First-principles data

With HSE06 hybrid DFT, we obtain for rhombohedral In<sub>4</sub>AlN<sub>5</sub> (space group R3m, rhombohedral) (-3% strain applied along the [1-100] axis) a theoretical energy band gap of 0.89 eV.
Calculations on tetragonal CaHfIr (space group P4/nmm, tetragonal) with HSE03+SOC yield a theoretical energy band gap of 0.00 eV.
With HSE06 hybrid DFT, we obtain for tetragonal Cd<sub>3</sub>Zn<sub>2</sub>Te<sub>5</sub> (space group I-4m2, tetragonal) a theoretical energy band gap of 1.71 eV. Measurements on Zn0.40Cd0.60Te (alloy, F-43m) find a band gap of 1.84 eV (film, 4.5 K, exciton photoluminescence plus binding energy).
With TPSS, we obtain for tetragonal Hf<sub>4</sub>NiCu (space group P4/mmm, tetragonal) a theoretical energy band gap of 0.00 eV.
With r²SCAN+rVV10, we obtain for orthorhombic CsNiH (space group Cmcm, orthorhombic) a theoretical energy band gap of 0.00 eV.
With LAK, we obtain for tetragonal ScPS (space group P4/nmm, tetragonal) a theoretical energy band gap of 0.00 eV.
Calculations on wurtzite MgSe (space group P63mc) (+1.5% biaxial strain in the (11-20) plane) with r2SCAN meta-GGA yield a theoretical energy band gap of 3.24 eV. Experimentally, unstrained MgSe (zinc blende, F-43m) has a band gap of 4.05 eV (300 K).
With SCAN, we obtain for Rh2B3 (space group P63/mmc) a theoretical energy band gap of 0.00 eV.
Calculations on Sn3Ge2 (space group Imm2) (at 1 GPa) with HSE06 hybrid DFT yield a theoretical energy band gap of 0.00 eV.
Calculations on trigonal MgCd<sub>3</sub>Hg<sub>2</sub>S<sub>6</sub> (space group P3m1, trigonal) (+0.8% strain applied along the [11-20] axis) with HSE06 hybrid DFT yield a theoretical energy band gap of 1.34 eV.
Calculations on Cs<sub>2</sub>KCuF<sub>6</sub> double perovskite ((111) plane strained biaxially by -2.4%, remaining dimensions unchanged) with PBEsol+DMFT yield a theoretical energy band gap of 4.47 eV.
Calculations on V6Mo3TiCr2 (space group Immm) with HSE03 yield a theoretical energy band gap of 0.00 eV.
With HSE06 hybrid DFT, we obtain for smithsonite (ZnCO3) (space group R-3c) (at 1.5 GPa) a theoretical energy band gap of 5.86 eV.
With PBEsol+DMFT, we obtain for LuNbS4 (space group C2/c) a theoretical energy band gap of 0.47 eV.
Calculations on tetragonal AgAlGeS<sub>4</sub> (space group I-4, tetragonal) with DFT-LDA yield a theoretical energy band gap of 2.00 eV.
Calculations on rhombohedral GaInS<sub>2</sub> (space group R-3m, rhombohedral) with r²SCAN+rVV10 yield a theoretical energy band gap of 0.00 eV.